First-principles data

Formula; Symmetry; Theory; Remark; Polycrystalline shear modulus G [GPa]; E (polycrystalline average) [GPa]; ν (polycrystalline); Elastic stiffness c11 [GPa]; Elastic stiffness c12 [GPa]; Elastic stiffness c13 [GPa]; experimental value
cubic Y2O3; Ia-3; BLYP; -; 62.5; 162; 0.295; 203; 95.8; 95.8; shear modulus = 67 GPa, Young's modulus = 169 GPa, Poisson's ratio = 0.298 (293 K), C11 = 223.6 GPa (single crystal, 295 K, Brillouin spectroscopy), C12 = 112.4 GPa (single crystal, 295 K, Brillouin spectroscopy)
orthorhombic LaGaO3; Pnma; PBE0; -; 89.8; 231; 0.285; 271; 111; 115; -
CsCl-type TlBr; Pm-3m; BLYP; -; 3.96; 11.0; 0.383; 31.0; 7.9; 7.9; shear modulus = 8.8 GPa, Young's modulus = 23 GPa, Poisson's ratio = 0.32, C11 = 37.8 GPa (cubic, single crystal, 293 K), C12 = 14.58 GPa (cubic, single crystal, 298 K)
C54 TiSi₂; Fddd, orthorhombic; rev-vdW-DF2; -; 113; 268; 0.187; 309; 28.0; 84.5; shear modulus = 116.9 GPa (single crystal, Hill average of Nakamura's measured elastic constants), Young's modulus = 272 GPa (293 K), Poisson's ratio = 0.24
KPb₂Cl₅; P2₁/c, monoclinic; DFT-HSE06; it relaxed far from the starting structure; 10.1; 25.3; 0.255; 36.1; 10.4; 15.4; shear modulus = 14.3 GPa (G66, approximate), Young's modulus = 24.9 GPa (single crystal, E2, along axis 2, approximate)
YbAgGe; P6̄2m, hexagonal; OFR2; -; 37.3; 97.1; 0.301; 120; 53.1; 68.1; C11 = 61.8 GPa (hexagonal, single crystal, 4.2 K, zero field, ultrasonic phase comparison)
rock-salt RbCl; Fm3̄m, cubic; DFT-HSE06; -; 8.05; 20.5; 0.274; 34.2; 5.6; 5.6; shear modulus = 7.64 GPa (rock salt, 300 K, Hill average of single-crystal elastic constants, ultrasonic pulse), Young's modulus = 21 GPa (cubic, polycrystal, 293 K), Poisson's ratio = 0.29 (cubic, polycrystal, 293 K), C11 = 37.4 GPa (single crystal, 295.75 K, Brillouin scattering), C12 = 5.94 GPa (single crystal, 222 K)
α-Cr; -; revPBE+D3; -; 145; 357; 0.230; 496; 82.1; 82.1; shear modulus = 115 GPa (bcc, polycrystal), Young's modulus = 279.1 GPa (isotropic), Poisson's ratio = 0.21 (isotropic), C11 = 339.8 GPa (bcc, 298 K), C12 = 66 GPa (single crystal)